DFT results

[DD-r2SCANH] SnRb2As2 [#72]: computed E_gap = 2.0 eV
[HSE] TlRb2NaI6 [#148]: computed E_gap = 1.2 eV
[HSE] Ga3GeCN3 [Pm]: computed E_gap = 3.2 eV
[r2SCAN+D3(BJ)-ATM] WGaScO6 [#163], at the lattice parameters of ScInWO6: computed E_gap = 2.5 eV
[GW (G0W0 from HSE06)] SiO2 [#5], -0.8% biaxial strain parallel to (010): computed E_gap = 9.3 eV; vs experimental value: unstrained SiO2 (phase not stated): band gap = 9.0 eV (300 K)
[GW (G0W0 from HSE06)] WZnO4 [#13], -1.2% [001] uniaxial strain: computed E_gap = 4.9 eV
[r²SCAN] RuBaAs [#129]: computed E_gap = 0.0 eV
[r²SCAN] wurtzite AlAs [P63mc], at 2 GPa: computed E_gap = 2.1 eV; vs experimental value: AlAs (F-43m) at ambient pressure: band gap = 2.16 eV
[GGA-PBEsol] Sn6CSi3 [#160]: computed E_gap = 0.0 eV
[HISS+SOC] Nb4Hf2CN5 [#156]: computed E_gap = 0.0 eV
[HSE] K2CsBr3 [#71], at a pressure of 6 GPa: computed E_gap = 6.0 eV
[GGA-PBEsol] inverse Heusler CoTi2Si: computed E_gap = 0.0 eV